Calculations on Fe3Co5B4 in Amm2 with PBE yield a total magnetic moment per atom of 0.92 μ_B/atom.

Calculations on GeTiO2Te in I4mm with MACE-MPA-0 (machine-learned potential) (remark: doubtful: it relaxed to a cell whose proportions differ from the given one's by over 8%) yield a formation energy per atom of -1.61 eV per atom.

Calculations on MnZr2MoB8 in Pmmm with PET-OMat-S (machine-learned potential) yield a formation energy per atom of -0.61 eV per atom.

Calculations on brownmillerite Sr2Fe2O5 in Ima2 (FM spin arrangement) with PBE yield a calculated E_g of 0.00 eV. In experiments on Sr2Fe2O5 (Ima2), the band gap is 2.0 eV (film, optical transmission edge).

With AM05, we obtain for Li2InSn in Fm-3m (8 GPa) (remark: doubtful) an average electron speed at the Fermi level of 11.92 10⁵ m/s.

With r2SCAN, we obtain for Nb2CN in Pmmm (Pmmm atomic arrangement) (remark: doubtful: it includes the strain energy of another functional's geometry) a total energy with respect to the Pmm2-ordered phase of 25.42 meV atom⁻¹.

With PBE, we obtain for antifluorite lithium sulphide a lowest zone-center optical phonon frequency (negative if imaginary) of 321.2 cm^-1 and a mean electronic dielectric constant ε_∞ of 3.887.

With PBEsol, we obtain for rhombohedral neodymium oxyfluoride in R-3m (-1.5% biaxial strain parallel to (0001)) a calculated E_g of 0.24 eV.

With RPBE, we obtain for manganese monosulfide (MnS) in P6_3/mmc a total magnetic moment per atom of 0.00 μ_B/atom.

Calculations on Hg2PF in R3m (1.5 GPa) with PBEsol yield an a-axis lattice constant of 4.206 angstrom, a c of 17.38 angstrom, a mass density of 8.443 g/cm3, an average nearest-neighbor distance of 2.444 angstrom, a shortest P nearest-neighbour distance of 2.431 angstrom and a longest P bond length in the first coordination shell of 2.440 angstrom.

With MACE-MPA-0 (machine-learned potential), we obtain for ZrSn2GeSi2N8 in Pm (under uniaxial strain of -3% in the [001] direction) an E_strained − E_unstrained of 4.141 meV atom⁻¹ and an applied uniaxial stress (σ > 0 for tension) of -2.013 GPa.

Calculations on HfSnCl8 in P2 with LDA (remark: doubtful) yield an orientationally averaged effective hole mass (harmonic average) of 2.373 m0.

Calculations on CoNi in Pm-3m with LDA yield a total magnetic moment per atom of 1.11 μ_B/atom. Experiment gives Co0.5Ni0.5 (alloy, fcc, Fm-3m) a saturation moment per atom of 1.173 μB (298 K).

Calculations on zinc-blende ZnS in F-43m (under uniaxial strain of +0.8% in the [111] direction) with PBEsol yield a calculated direct gap E_g,dir of 2.049 eV. As measured, unstrained ZnS (zincblende, F-43m) has a band gap of 3.85 eV (19 K, measured value quoted from literature).

Calculations on Ti2Ga in P6_3/mmc with LDA yield a density of electronic states g(E) within roughly 0.2 eV on either side of the Fermi level of 1.167 states/eV per atom.

With SevenNet-l3i5 (machine-learned potential), we obtain for Ru2CoSn in Pm-3m a formation energy per atom of 0.14 eV per atom.